DFT results

DFT-LDA run on Ge4SSe3 in Pm, +2.4% biaxial strain in the (001) plane finished: calculated smallest direct gap = 0.918 eV
LAK run on gallium nitride (GaN) in P63/mmc finished: average volume per atom = 9.8 A^3/atom; vs experiment: GaN (P63mc): volume 11.52 Å³/atom (diffraction)
r2SCAN meta-GGA run on PtHfSi2 in Pmma finished: density of states N(E) averaged over approximately EF ± 0.2 eV = 0.431 states/eV per atom
GGA-PBEsol run on germanium selenide (GeSe), sheet finished: lattice constant a = 3.945 angstrom, cell parameter along the b axis = 4.063 angstrom, average nearest-neighbour interatomic distance = 2.503 angstrom, height difference Δz between the highest and lowest atoms = 2.642 angstrom
DFT-LDA run on VHfN2 in P4/mmm, no spin finished: density of states N(E) averaged over approximately EF ± 0.4 eV = 0.720 states/eV per atom
PBE+U run on Sn2Cr2O7 in I41/amd finished: largest atomic spin magnetic moment = 3.100 μB
r²SCAN+D4 run on LuS2 in P4/nmm finished: density of states N(E) averaged over approximately EF ± 0.2 eV = 0.127 states/eV per atom
revPBE run on B2 RuGa finished: average volume per atom = 14.3 A^3/atom; vs experiment: volume 13.64 Å³/atom (diffraction)
r2SCAN meta-GGA run on InGa in Aem2, +2.4% uniaxial strain along [001] finished: distance from indium to the furthest atom in its first coordination sphere = 3.160 angstrom, mean lateral strain ε_lat = -0.660 %
PET-OMat-S (machine-learned potential) run on NiRu3 in P-6m2, +3% biaxial strain in the (0001) plane, other dimensions held finished: strain energy per atom = 42.19 meV atom⁻¹, average in-plane stress (σxx + σyy)/2 (tensile > 0) = 15.83 GPa
CHGNet 0.3.0 (machine-learned potential) run on VPtSi in P63/mmc, +1.5% biaxial strain in the (0001) plane finished: average volume per atom = 14.0 A^3/atom
rSCAN run on O3-NaScO2 in R-3m, +4.5% biaxial strain in the (0001) plane finished: average volume per atom = 12.4 A^3/atom; vs experiment: unstrained NaScO2 (R-3m): volume 11.77 Å³/atom (diffraction)
r2SCAN meta-GGA run on C40 tungsten disilicide finished: lowest optical-branch frequency at the BZ center (negative for an imaginary mode) = 161.5 cm^-1
optB86b-vdW run on ReGe2 in I4/mmm finished: formation energy from the elements = 0.20 eV atom⁻¹; vs experiment: ReGe2 (phase not stated): formation enthalpy -0.0289 eV/atom (vapor-tension measurements)
GW (G₀W₀@PBE) run on Mg3CTe in Pm-3m, +2.4% biaxial strain in the (001) plane, other dimensions held finished: calculated band gap = 1.10 eV
DFT-LDA run on 2H-WSe2 in P63/mmc, +2.4% biaxial strain in the (0001) plane finished: calculated band gap = 0.80 eV; vs experiment: unstrained WSe2 (2H, P63/mmc): band gap 1.2 eV